Calculated properties

compound, space group, method, remark, result, measured
MgZn2WN4, I-42m, PET-OMat-S (machine-learned potential), -, "elastic stiffness c44 78.02 GPa; isotropic Poisson ratio (VRH) 0.302; aggregate compressional wave velocity VP 5.740 km/s; speed of sound (shear waves, polycrystal) 3.055 km/s; Debye temperature from elastic constants 434.8 K", -
AuAl8, I4/mmm, SevenNet-l3i5 (machine-learned potential), -, elastic stiffness c44 2.08 GPa; isotropic Poisson ratio (VRH) 0.459, -
FePt₄Pd₄, "I4/mmm, no. 139", EAM (force field), -, "elastic stiffness c44 93.65 GPa; isotropic Poisson ratio (VRH) 0.381; aggregate compressional wave velocity VP 4.689 km/s; speed of sound (shear waves, polycrystal) 2.059 km/s; Debye temperature from elastic constants 285.3 K", -
Ti6In2N, P4/mmm, PET-OMAD-S (machine-learned potential), -, elastic stiffness c44 62.67 GPa; isotropic Poisson ratio (VRH) 0.321, -
Li2PdI6, P-31m, PET-OMAD-S+D3(BJ) (machine-learned potential), -, elastic stiffness c44 7.59 GPa; isotropic Poisson ratio (VRH) 0.309, -
AcZnPO, "P4/nmm, no. 129", SevenNet-l3i5 (machine-learned potential), -, "elastic stiffness c44 26.33 GPa; isotropic Poisson ratio (VRH) 0.343; aggregate compressional wave velocity VP 4.340 km/s; speed of sound (shear waves, polycrystal) 2.120 km/s; Debye temperature from elastic constants 268.5 K", -
FeNi6, I4/mmm, EAM (force field), -, "elastic stiffness c44 157.9 GPa; isotropic Poisson ratio (VRH) 0.286; aggregate compressional wave velocity VP 6.254 km/s; speed of sound (shear waves, polycrystal) 3.423 km/s; Debye temperature from elastic constants 515.4 K", -
Li4IrO4, I4/m, DFT-PBEsol, not the ground state, "elastic stiffness c44 31.34 GPa; maximum local spin moment 1.377 μB; isotropic Poisson ratio (VRH) 0.319; aggregate compressional wave velocity VP 4.150 km/s; speed of sound (shear waves, polycrystal) 2.138 km/s; Debye temperature from elastic constants 327.4 K", -
BaZnO2, P3121, DFT-PBEsol, -, "elastic stiffness c44 39.94 GPa; isotropic Poisson ratio (VRH) 0.336; aggregate compressional wave velocity VP 4.848 km/s; speed of sound (shear waves, polycrystal) 2.413 km/s; Debye temperature from elastic constants 316.9 K", -
Ta₂WCo₁₂, "I4/m, no. 87", PET-OMat-S (machine-learned potential), -, "elastic stiffness c44 138.4 GPa; highest Γ-point phonon frequency of the simulation cell 252.3 cm^-1; formation energy referenced to the I4/m phases of TaCo₄ and WCo₄ -0.820 meV per atom; isotropic Poisson ratio (VRH) 0.294; aggregate compressional wave velocity VP 5.239 km/s; speed of sound (shear waves, polycrystal) 2.829 km/s", -
Li₂BaSrP₂, "C2/m, no. 12", SevenNet-0 (machine-learned potential), -, "elastic stiffness c44 19.98 GPa; isotropic Poisson ratio (VRH) 0.298; aggregate compressional wave velocity VP 4.676 km/s; speed of sound (shear waves, polycrystal) 2.507 km/s; Debye temperature from elastic constants 289.2 K", -
chalcopyrite AgInSe2, I-42d, DFT (LDA), -, "elastic stiffness c44 19.80 GPa; isotropic Poisson ratio (VRH) 0.399; aggregate compressional wave velocity VP 3.732 km/s; speed of sound (shear waves, polycrystal) 1.531 km/s; Debye temperature from elastic constants 172.3 K", "longitudinal speed of sound = 3.296 km/s (tetragonal chalcopyrite, ceramic, ultrasonic resonance interference), transverse speed of sound = 1.515 km/s (tetragonal chalcopyrite, ceramic, ultrasonic resonance interference), Debye temperature = 138 K (chalcopyrite, single crystal)"
Ga₂SiTe, "I4̄2d, no. 122", PET-OMAD-S (machine-learned potential), -, "elastic stiffness c44 35.78 GPa; isotropic Poisson ratio (VRH) 0.279; aggregate compressional wave velocity VP 4.244 km/s; speed of sound (shear waves, polycrystal) 2.349 km/s; Debye temperature from elastic constants 265.1 K", -
Cs₂SnBr₄I₂, "I4/mmm, no. 139", PET-OMat-S+D3(BJ) (machine-learned potential), -, "elastic stiffness c44 8.07 GPa; isotropic Poisson ratio (VRH) 0.297; aggregate compressional wave velocity VP 2.095 km/s; speed of sound (shear waves, polycrystal) 1.126 km/s; Debye temperature from elastic constants 110.4 K", -
CdZn₂SeTe₂, "I4̄m2, no. 119", Stillinger-Weber (force field), -, "elastic stiffness c44 30.94 GPa; isotropic Poisson ratio (VRH) 0.313; aggregate compressional wave velocity VP 3.928 km/s; speed of sound (shear waves, polycrystal) 2.048 km/s; Debye temperature from elastic constants 224.4 K", -
Sr5V4O15, P-3m1, PET-OMAD-S (machine-learned potential), -, "elastic stiffness c44 43.74 GPa; highest Γ-point phonon frequency of the simulation cell 865.6 cm^-1; isotropic Poisson ratio (VRH) 0.303; aggregate compressional wave velocity VP 6.283 km/s; speed of sound (shear waves, polycrystal) 3.340 km/s; Debye temperature from elastic constants 491.2 K", -
Ca₆AuSb₂, "P6̄2m, no. 189", DFT-PBEsol, -, "elastic stiffness c44 29.71 GPa; isotropic Poisson ratio (VRH) 0.241; aggregate compressional wave velocity VP 4.137 km/s; speed of sound (shear waves, polycrystal) 2.417 km/s; Debye temperature from elastic constants 258.3 K", -
Ti₈C₃P₂N₃, "P3̄m1, no. 164", GFN1-xTB (tight binding), -, elastic stiffness c44 94.14 GPa; isotropic Poisson ratio (VRH) 0.311, -
LuPO4, P4/nbm, DFT-PBEsol, -, "elastic stiffness c44 120.5 GPa; isotropic Poisson ratio (VRH) 0.274; aggregate compressional wave velocity VP 6.413 km/s; speed of sound (shear waves, polycrystal) 3.577 km/s; Debye temperature from elastic constants 543.8 K", "LuPO4 (I41/amd): Poisson's ratio = 0.31 (Hill average of elastic constants measured by Brillouin scattering), longitudinal speed of sound = 6.396 km/s (single crystal, Hill average of earlier measured single-crystal elastic constants), transverse speed of sound = 3.351 km/s (single crystal, Hill average of earlier measured single-crystal elastic constants), Debye temperature = 495 K (as a Hill average, from the elastic constants)"
RhAuCu₂, "P4/mmm, no. 123", DFT (LDA), -, elastic stiffness c44 117.8 GPa, -
La₄PSe₂S, "I4/mmm, no. 139", SevenNet-l3i5 (machine-learned potential), -, "elastic stiffness c44 17.32 GPa; highest Γ-point phonon frequency of the simulation cell 239.3 cm^-1; formation energy referenced to the I4/mmm phases of La₄PSe₃ and La₄PS₃ 15.06 meV per atom; isotropic Poisson ratio (VRH) 0.305; aggregate compressional wave velocity VP 4.405 km/s; speed of sound (shear waves, polycrystal) 2.334 km/s", -
Mg₂GaIn₃O₈, "R3m, no. 160", MACE-MPA-0 (machine-learned potential), -, "elastic stiffness c44 55.70 GPa; highest Γ-point phonon frequency of the simulation cell 602.9 cm^-1; isotropic Poisson ratio (VRH) 0.301; aggregate compressional wave velocity VP 6.174 km/s; speed of sound (shear waves, polycrystal) 3.295 km/s; Debye temperature from elastic constants 472.9 K", -
AgLaO2, R-3m, DFT-r2SCAN, -, elastic stiffness c44 7.71 GPa; isotropic Poisson ratio (VRH) 0.392, -
Na2PdH6, Fm-3m, DFT-PBEsol, -, "elastic stiffness c44 17.03 GPa; isotropic Poisson ratio (VRH) 0.225; aggregate compressional wave velocity VP 4.024 km/s; speed of sound (shear waves, polycrystal) 2.398 km/s; Debye temperature from elastic constants 360.3 K", -
Pt₄AgCu₅, "P4/mmm, no. 123", PET-MAD-S 1.6 (machine-learned potential), -, "elastic stiffness c44 89.51 GPa; isotropic Poisson ratio (VRH) 0.337; aggregate compressional wave velocity VP 4.118 km/s; speed of sound (shear waves, polycrystal) 2.043 km/s; Debye temperature from elastic constants 285.4 K", -
BSi₂P, "I4̄2d, no. 122", DFT-PBEsol, -, "elastic stiffness c44 115.9 GPa; isotropic Poisson ratio (VRH) 0.191; Vickers hardness HV from an empirical formula 14.55 GPa; aggregate compressional wave velocity VP 9.678 km/s; speed of sound (shear waves, polycrystal) 5.984 km/s; Debye temperature from elastic constants 794.8 K", -
BaAgGa₃, "I4mm, no. 107", PET-OMat-S (machine-learned potential), -, "elastic stiffness c44 26.86 GPa; isotropic Poisson ratio (VRH) 0.279; aggregate compressional wave velocity VP 3.413 km/s; speed of sound (shear waves, polycrystal) 1.890 km/s; Debye temperature from elastic constants 217.7 K", -
TaMoO4, I41md, DFT-PBEsol, -, "elastic stiffness c44 112.4 GPa; isotropic Poisson ratio (VRH) 0.329; aggregate compressional wave velocity VP 7.011 km/s; speed of sound (shear waves, polycrystal) 3.542 km/s; Debye temperature from elastic constants 527.0 K", -
theta-TaN, -, PET-MAD-S 1.6 (machine-learned potential), -, "elastic stiffness c44 203.2 GPa; isotropic Poisson ratio (VRH) 0.168; aggregate compressional wave velocity VP 6.059 km/s; speed of sound (shear waves, polycrystal) 3.827 km/s; Debye temperature from elastic constants 568.2 K", -
BaPtZn, "P6₃/mmc, no. 194", PET-MAD-S 1.6 (machine-learned potential), -, elastic stiffness c44 20.39 GPa; isotropic Poisson ratio (VRH) 0.332, -
MgLaSn, "Fmmm, no. 69", PET-OMat-S (machine-learned potential), -, "elastic stiffness c44 26.27 GPa; isotropic Poisson ratio (VRH) 0.231; aggregate compressional wave velocity VP 4.160 km/s; speed of sound (shear waves, polycrystal) 2.462 km/s; Debye temperature from elastic constants 264.1 K", -
Ti₄SiC₂Sb, "P6̄m2, no. 187", SevenNet-0 (machine-learned potential), -, "elastic stiffness c44 67.31 GPa; isotropic Poisson ratio (VRH) 0.324; aggregate compressional wave velocity VP 6.387 km/s; speed of sound (shear waves, polycrystal) 3.262 km/s; Debye temperature from elastic constants 450.2 K", -